At the hybrid DFT (HSE06) level, monoclinic Sc2GaAl3N6 in C2/m shows a theoretical band gap of 3.0 eV. According to WC, the β-ZrSi(010) surface in Cmcm (t_film = 19.9 Å) (remark: doubtful: it includes the strain energy of another functional's geometry) has a γ_surf of 2.2 J/m2. According to rev-vdW-DF2, a 2D sheet of CdCl2-type NiI2 (N = 3 layers) (remark: not the ground state) has an average nearest-neighbor distance ⟨dNN⟩ of 2.721 Å, an out-of-plane distance between the outermost atoms of 16.11 Å and an avg. interlayer spacing of 6.542 Å. According to MACE-MPA-0 (machine-learned potential), hexagonal Pd6Si2Ge in P-6 has a heat of formation of -0.7 eV atom⁻¹. At the rev-vdW-DF2 level, bromine substituting for selenium (next to 2 Pt and 1 Se) in triclinic PtPdSe2S2 in P-1 (25% Br substitution) shows a net magnetic moment of the simulation cell (spin only) of 0.979 μB and a largest local spin magnetic moment μ_spin of 0.287 μB. At the HSE06@PBE level, a neutral N vacancy in a sheet of BN (32-atom cell) shows an ionization potential of 3.3 eV. At the PET-OMat-S (machine-learned potential) level, gamma-Ni2SiO4 shows a V/N of 10 Å3/atom. Measurements on it find a volume of 9.30 Å³/atom (296 K, diffraction). According to r2SCAN+D3(BJ)-ATM, a neutral cadmium vacancy defect (site 2 of 3) in orthorhombic MgCd3HgTe5 in Imm2 (pure-element reservoirs, 30-atom supercell) (remark: doubtful: it includes the strain energy of another functional's geometry) has a formation energy of 3.3 eV. At the DFT (PBEsol) level, the orthorhombic CoB(100) surface in Pnma (t_film = 7.6 Å) shows an average nearest-neighbor distance ⟨dNN⟩ of 1.920 Å, a film thickness measured between the outermost atomic centers of 6.549 Å and a shortest interatomic distance d_min of 1.807 Å. At the DFT (r2SCAN) level, zinc blende InN shows a lattice parameter along the a axis of 5.004 Å, a density ρ of 6.828 g cm⁻³, an average nearest-neighbor distance ⟨dNN⟩ of 2.167 Å and a shortest interatomic distance d_min of 2.167 Å. In the lab, it shows a = 4.98 Å (3C, 298 K) and a density of 6.97 g/cm³ (cubic, X-ray). At the DFT (r2SCAN) level, the tetragonal Fe4Ni(110) surface in I4/m (t_film = 8.9 Å) shows an electron work function of 3.9 eV. According to DFT (r2SCAN), the (10-10) surface of TaNb5N6 in P-62m (8.9 Å film) has a theoretical band gap of 0.0 eV. According to DFT (PBE), a neutral magnesium vacancy defect in trigonal MgZn3O4 in P3m1 (32 atoms/cell) has a mean outward relaxation of the nearest neighbours around the defect of 0.215 Å and a max. displacement of host atoms of 0.217 Å. According to DFT (PBEsol), the (10-10) surface of delafossite CuInO2 in R-3m (3.8 Å film) has an electron work function of 5.1 eV. According to DFT (r2SCAN), the trigonal PbSbAsO6(11-20) surface in P312 (t_film = 5.2 Å) has an ionization potential of 7.1 eV. At the WC level, fluorine substituting for oxygen in a sheet of SnO (25% F substitution) shows a mean density of states in a window of roughly ±0.4 eV centred on EF of 0.403 states/eV per atom.